Calculated properties

LDA run on HgF [I4/mmm], at 4 GPa (remark: doubtful: it relaxed to a cell whose proportions differ from the given one's by over 8%) finished: atomic volume = 15.3 Å3/atom [measured: HgF (I4/mmm) at ambient pressure: volume = 18.25 Å³/atom (diffraction)]
LDA run on BiGaO₃ (bismuth gallium oxide) [Cm], under 3 GPa pressure (remark: doubtful) finished: atomic volume = 12.2 Å3/atom
HSE12s run on BaMg2In2 [I4/mmm] finished: atomic volume = 30.2 Å3/atom
r2SCAN run on ScTiMo₄ intermetallic [F4̄3m] finished: atomic volume = 17.4 Å3/atom
HSE06 run on Ti₃Mo₃Ge₂Si [P6̄2m], +1% axial strain in the [0001] direction finished: atomic volume = 15.3 Å3/atom
HSE06 run on TiNbB₄ (titanium niobium boride) [Pmmm], superlattice, 1/1 stacking finished: atomic volume = 8.8 Å3/atom
PBEsol run on Sc6TaNbO2 [Fm-3m] finished: atomic volume = 16.7 Å3/atom
CHGNet 0.3.0 (machine-learned potential) run on ordered Sr₀.₅Ca₀.₅La₂InN [I4/mmm], +3.6% axial strain in the [110] direction finished: atomic volume = 27.5 Å3/atom
r2SCAN run on ZnMoO₄ (zinc molybdate) [I4₁/a], under 4 GPa pressure finished: atomic volume = 10.7 Å3/atom [measured: ZnMoO4 (P-1) at ambient pressure: volume = 14.27 Å³/atom (diffraction)]
r2SCAN run on Ga3P2As [Imm2] finished: atomic volume = 21.0 Å3/atom
HSE06 run on InNbO₄ (indium niobate) [F4̄3m] finished: atomic volume = 29.1 Å3/atom [measured: InNbO4 (P2/c): volume = 11.96 Å³/atom (diffraction)]
PBEsol run on ZnLiVO₄ (zinc lithium vanadium oxide) [Cmcm], under 5 GPa pressure finished: atomic volume = 10.2 Å3/atom
PET-OMat-S (machine-learned potential) run on Mn₃Pt intermetallic [Pm3̄m], ε_biax = +1% in the (110) plane finished: atomic volume = 13.2 Å3/atom
PET-OMat-S (machine-learned potential) run on Sc₂IrAg intermetallic [Immm] finished: atomic volume = 18.3 Å3/atom
HSE06 run on β-bismuth arsenate finished: atomic volume = 12.6 Å3/atom [measured: volume = 12.58 Å³/atom (diffraction)]
Stillinger-Weber (force field) run on Zn4SSe3 [Cm], -1% biaxial strain in the (001) plane finished: atomic volume = 21.8 Å3/atom
PET-OMat-S (machine-learned potential) run on TaPd intermetallic [P4/nmm], ε_biax = -1.5% in the (001) plane finished: atomic volume = 16.5 Å3/atom
optB86b-vdW run on FeIr₇ intermetallic [Fm3̄m] (remark: not the ground state) finished: atomic volume = 14.1 Å3/atom
PET-OMAD-S (machine-learned potential) run on Ca4Sn2Se5S [C2] finished: atomic volume = 25.4 Å3/atom
PBEsol run on Ga₂AlPTe₃ [Cm] finished: atomic volume = 27.1 Å3/atom
HISS run on fluorite-type lutetium dihydride finished: atomic volume = 10.5 Å3/atom [measured: volume = 10.62 Å³/atom (diffraction)]
PET-MAD-S 1.6 (machine-learned potential) run on Ta2Ru [P4/mmm] finished: atomic volume = 16.5 Å3/atom
HISS+SOC run on YScOSe2 [P4/nmm] finished: atomic volume = 20.5 Å3/atom
PBEsol run on K₃VO₈ (potassium vanadium oxide) [I4̄2m] finished: atomic volume = 14.2 Å3/atom